Formula  Space group  Case  Functional  Volume per atom [Å³ per atom]  experimental value
Al2C  P-3m1  -  r²SCAN  13.1  -
Ti2NbO5  Pc  -  r2SCAN+U  10.9  -
KNiO2  C2/m  -  r²SCAN  17.2  -
LiCuO2  C2/m  -  r2SCAN+U  9.3  -
Ga2RuOS2  I4/mmm  -  r2SCAN+rVV10  13.7  -
Al6B  Cmcm  -  r²SCAN  14.6  -
Zn4MoN4  P21  -  r²SCAN  12.7  -
ZrCO4  P-1  -  r2SCAN+rVV10  12.4  -
copper monoselenide  P63mc  non-spin-polarized  r2SCAN+rVV10  19.8  CuSe (P63/mmc): volume 19.31 Å³/atom (diffraction)
Si2Bi2Se  P-1  -  r2SCAN+rVV10  28.9  -
Mg5TiO6  P31m  non-spin-polarized  r²SCAN  9.4  -
Al2VO4  R-3m  -  r2SCAN+U  10.7  -
Lu2AlWN5  C2/m  non-spin-polarized  r²SCAN  13.9  -
ZrIBr  P31m  -  r²SCAN  31.8  -
AgPdNbO4  P21/m  -  r²SCAN  13.3  -
Ti3CoOs  I4mm  -  GGA-PBEsol  14.0  -
Cs4SiBr3  P-42m  -  r²SCAN  47.3  -
PtIn2GeS5  P-1  -  r2SCAN+rVV10  21.1  -
CsNa2SbSe4  I-42m  -  r2SCAN+rVV10  32.9  -
FeIn2SiSe6  P1  -  r2SCAN+rVV10  26.1  -
Sc4FePd3Sb4  P-43m  -  r2SCAN+rVV10  20.7  -
Ta3C  C2/m  non-spin-polarized  r²SCAN  15.0  -
Ca2CuSe3  P4/nmm  -  r²SCAN  25.0  -
Ba3Pb4Ge2  P-3m1  -  r²SCAN  34.9  -